First-principles data

compound	space group	case	theory	remark	result	measured
Mn$_3$Fe$_3$Si$_2$	R3m, #160	-	r²SCAN	-	volume 11.9 Å³ per atom	-
TlNbO2F2	Amm2	-	DD-RSH-CAM with spin-orbit coupling	-	calculated excess of the least direct gap over the band gap by DD-RSH-CAM 0.79 eV	-
KCdBr$_3$	R$\bar{3}$, #148	-	HSE	-	scattering efficiency of the strongest Raman line above 50 cm⁻¹ in HSE06 67.6 10⁻⁹ per cm and steradian; scattering efficiency of all the Raman lines above 50 cm⁻¹, longitudinal ones aside, in HSE06 178.0 10⁻⁹ per cm and steradian; share of the strongest Raman line in the spectrum's area, in HSE06 38 %; highest vibration at Γ, without the longitudinal shift, in HSE06 146 cm⁻¹	-
Tl2PbBiIn3S8	C2/m	-	r²SCAN	-	volume 25.2 Å³ per atom	-
Cs$_2$CaSe$_2$O$_6$	R$\bar{3}$m, #166	temperature: 300	Boltzmann equation in PET-MAD, on a structure that the potential relaxed and DFT didn't	-	mean lattice thermal conductivity at 300 K by the Boltzmann equation in a learned potential 1.31 W/(m K); lattice thermal conductivity in its best direction at 300 K by the Boltzmann equation in a learned potential 1.55 W/(m K); lattice thermal conductivity in its worst direction at 300 K by the Boltzmann equation in a learned potential 0.85 W/(m K); ratio of the best direction's lattice thermal conductivity to the worst's at 300 K by the Boltzmann equation in a learned potential 1.83; mean lattice thermal conductivity with one isotope of each element at 300 K by the Boltzmann equation in a learned potential 1.32 W/(m K); mean width of the phonons, as a share of their frequency, at 300 K by the Boltzmann equation in a learned potential 4.00 %	-
K$_2$Nd$_3$Te$_2$Se$_2$S	R3m, #160	-	r²SCAN+rVV10	4f moments left out	net magnetic moment 0.00 μB per atom	-
In$_4$Bi$_3$	P2$_1$/m, #11	-	r²SCAN+rVV10	-	bulk modulus 46 GPa	-
high-temperature tetragonal niobium oxyphosphate	-	-	HSE	-	calculated band gap 4.99 eV	-
columbite titanium dioxide	-	-	HSE	-	calculated least direct gap 4.27 eV	TiO2 (anatase, I41/amd): smallest direct gap = 3.98 eV (experiment quoted from earlier work)
Cu$_7$Pd$_2$Te$_{12}$	P$\bar{3}$1m, #162	-	r²SCAN+rVV10	-	formation energy -0.08 eV per atom	-
GeBrCl2	C2/c	-	G0W0@r²SCAN	-	narrowing of the bands at the Fermi level by G0W0 from r2SCAN -20 %; occupied bandwidth by G0W0 from r2SCAN 6.06 eV; quasiparticle weight Z at the Fermi level by G0W0 from r2SCAN 0.60	-
ordered Ge$_{0.125}$Si$_{0.875}$C	Pmm2, #25	carriers: both	PBEsol, with HSE06's band energies	-	hole mobility from full matrix elements, along the best axis 790 cm²/(V s); weighted hole mobility, the mobility times the density-of-states mass to the power 3/2 460 cm²/(V s); momentum relaxation time of holes 110 fs; size of the Seebeck coefficient with 10¹⁸ holes per cm³, by that model 430 μV/K; acoustic phonons' share of the holes' resistance, to the nearest 5% 10 %; holes' density-of-states mass on HSE06's bands 1.19 mₑ	-